Formula & Symmetry & System & lab value & Method & Theoretical band gap [eV] \\
\hline
CrAlO2Cl2 & Pmm2 & +3% uniaxial strain along [010] & - & SCAN & 2.2 \\
Sn3C2Ge & P3m1 & - & - & revTPSS & 0.0 \\
ordered In0.5Ga0.5Se & P-6m2 & - & - & rev-vdW-DF2 & 0.4 \\
germanium oxide (GeO2) & Pa-3 & at 3 GPa & GeO2 (rutile, P42/mnm) at ambient pressure: band gap = 4.68 eV (10 K, optical absorption) & DFT (PBEsol) & 1.3 \\
BiSbS3 & P3m1 & on the lattice of MoSbS3 & - & DFT-LDA & 0.0 \\
CSi13 & R3 & - & - & GFN1-xTB (tight binding) & 0.8 \\
3C-carborundum & F-43m & - & band gap = 2.2 eV (3C, 298 K) & HSE06@PBE & 2.3 \\
MgAg2In & Fm-3m & on the lattice of MgAg2Cd & - & DFT (PBE) & 0.0 \\
Pt3S4Se2 & P-3m1 & - & - & rSCAN & 0.0 \\
demicheleite-(I) (BiSI) & Pnma & +3% uniaxial strain along [010], other dimensions held & unstrained BiSI (Pnma): band gap = 1.5 eV (powder, room-temperature diffuse reflectance) & PBE0@PBE & 3.0 \\
Ga4GeSe8 & C2/m & - & - & HSE06@PBE & 0.7 \\
KLaHf2O6 & Pmm2 & - & - & hybrid DFT (HSE06) & 5.2 \\
tungsten(IV) selenide (WSe2) & - & 2D slab & - & DFT (r2SCAN) & 1.7 \\
AuGaS3 & Cc & - & - & HSE06@PBE & 1.0 \\
HgCd3S3Se & P3m1 & on the lattice of HgZn3S3Se & - & SCAN & 0.9 \\
Cd2Zn2PbGeO8 & Pmm2 & +4.5% shear strain between [100] and [010] & - & HSE06@PBE & 1.5 \\
ordered Sc0.25Al0.75N & P3m1 & at 8 GPa & - & GW (G0W0@PBE) & 4.5 \\
ordered Mg0.25Zn0.75O & Cc & - & Mg0.25Zn0.75O (alloy, wurtzite, P63mc): band gap = 3.8 eV (film, 300 K, optical absorption) & HSE06@PBE & 3.1 \\
In3P2As & P3m1 & - & - & GW (G0W0@PBEsol) & 0.6 \\
ordered Ge0.25Si0.75 & P3m1 & - & - & GW (G0W0@PBE) & 0.9 \\
HfVO4 & - & 2D slab & - & DFT (PBEsol) & 0.0 \\
MgCo6Si4Ge2 & P3m1 & -1% biaxial strain in the (0001) plane & - & DFT (PBEsol) & 0.0 \\
Zn3InGaO6 & R3m & +3.6% uniaxial strain along [1-100], other dimensions held & Zn3InGaO6 (amorphous): optical gap = 2.95 eV (298 K, nominal target composition, film Zn content differs, Tauc plot) & DFT (PBEsol) & 0.9 \\
ScBN2 & P3m1 & - & - & r²SCANh & 3.1 \\